DFT results

compound, symmetry, system, method, remark, result, experiment
Cd1 S2 Sn1, R3m, -0.75% uniaxial deformation along [1-100], PBE+D3(BJ), doubtful, average high-frequency dielectric constant 9.268; directionally averaged long-wavelength refractive index 3.044, -
L10 FePd, P4/mmm, spins alternating (001) planes, DFT (PBE), -, D(E) averaged from about 0.4 eV below to about 0.4 eV above EF 1.002 states/eV per atom; maximum site-projected spin moment 2.862 μB, "FePd (P4/mmm): ordered moment 3.01 μB (for Fe, extrapolated from room temperature to 0 K, by neutron diffraction)"
yttrium chloride, -, "2D sheet, using the InCl₃ cell parameters", DFT (PBEsol), -, computed band gap Eg 4.51 eV, -
Al1 B3 N4, Pmm2, -, PBE+D3(BJ), -, longest N bond length in the first coordination shell 1.583 angstrom, -
molybdenum ditelluride, -, 2D sheet, DFT (LDA), -, average nearest-neighbour interatomic distance 2.694 angstrom; out-of-plane distance between the outermost atoms 3.600 angstrom; a 3.472 angstrom; mean distance d_avg of the 6 nearest atoms from the Mo site 2.694 angstrom, -
CoPt, Pm-3m, on the lattice of CoFe, PET-OMat-S (machine-learned potential), without LO-TO splitting, ω_max(Γ) 299 cm-1, -
Mo1 Se1 Te1, P-3m1, (0001) plane strained biaxially by +2.4%, DFT (LDA), -, harmonic mean of the directional hole effective masses 0.879 mₑ, -
F3 Li1 Na2, P-3m1, "(0001) biaxial strain, ε∥ = +2%, ε⊥ = 0", PET-OMAD-S (machine-learned potential), -, elastic strain energy 3.237 meV atom⁻¹; average of the two in-plane principal stresses (tension taken as positive) 2.295 GPa, -
Pb8 S1 Te7, Pmmm, -, DFT (PBEsol), -, computed Eg (direct) 0.369 eV, -
Hf1 O8 Ti3, Cmmm, (100) plane strained biaxially by -1.5%, DFT (r2SCAN), -, volume per atom 10.7 Å3/atom, -
P2 Si1 Sn1, P3m1, -, DFT (PBE), -, electron effective mass 0.38 mₑ, -
Ce1 Cu1 O4 Sr1, I4mm, pressurized to 15 GPa, DFT (PBE), -, a 3.654 angstrom; unit-cell parameter c 12.63 angstrom; calculated density 6.997 g/cm3; average nearest-neighbour interatomic distance 2.050 angstrom; min. O–1NN distance 1.838 angstrom; longest O bond length in the first coordination shell 2.329 angstrom, -
Ga4 La1 Rh6 Y1, P6/mmm, -, WC, doubtful, D(E) averaged from about 0.4 eV below to about 0.4 eV above EF 0.542 states/eV per atom, -
Mo1 Se4 W1, Pmma, (100) plane strained biaxially by -1%, GFN1-xTB (tight binding), -, computed band gap Eg 1.18 eV, "Mo0.5W0.5Se2 (monolayer, P63/mmc): optical gap 1.57 eV (monolayer, 300 K, photoluminescence)"
WSSe, P-6m2, +1.5% biaxial strain in the (0001) plane, PBE+D3(BJ), -, lattice strain Δd/d0 of the (0001) planes -0.514 %, -
Fe, I4/mmm, -2% biaxial strain in the (100) plane, DFT (PBE), -, unit-cell parameter c 3.607 angstrom; calculated density 8.923 g/cm3; average nearest-neighbour interatomic distance 2.370 angstrom; min. Fe–1NN distance 2.370 angstrom; longest Fe bond length in the first coordination shell 2.477 angstrom; lattice strain Δd/d0 of the (100) planes 0.513 %, unstrained Fe (Im-3m): density 7.9 g/cm³ (99.95% pure)
Sb2Te3, Immm, -, DFT (PBE), -, D(E) averaged from about 0.2 eV below to about 0.2 eV above EF 0.652 states/eV per atom, -
Ba1 C1 F2 O3 Zn1, P6₃/m, (10-10) plane strained biaxially by -3%, vdW-DF2, -, computed Eg (direct) 5.546 eV, -
cubic SrTiO3, Pm-3m, -, DFT (PBEsol), -, electron effective mass 0.55 mₑ, "electron mass 1.5 mₑ (a cyclotron mass, at a low temperature, by quantum oscillations, on electron-doped single crystals)"
Ni2AuSn, Fm-3m, -, DFT (LDA), -, ΔHf -0.17 eV per atom, -
O4 Si1 Sn1, Cmmm, (100) plane strained biaxially by -4.5%, DFT (PBE), -, volume per atom 9.6 Å3/atom, -
Cd1 S2 Zn1, P3m1, "P3m1 ordered phase, 12% dissimilar pairs", Stillinger-Weber (force field), -, total energy minus that of the P3m1 configuration in which 25% of pairs are unlike -0.195 meV atom⁻¹, -
Li2 O3, Pn-3m, using the Ag₂O₃ cell parameters, DFT (r2SCAN), doubtful, D(E) averaged from about 0.2 eV below to about 0.2 eV above EF 0.628 states/eV per atom, -
Ag2 Mn1 Si1, Fm-3m, -, PET-OMat-S (machine-learned potential), doubtful: the cell is unstable against strain in DFT, second-order elastic constant C11 78.41 GPa; second-order elastic constant C12 103.5 GPa; second-order elastic constant C44 40.93 GPa, -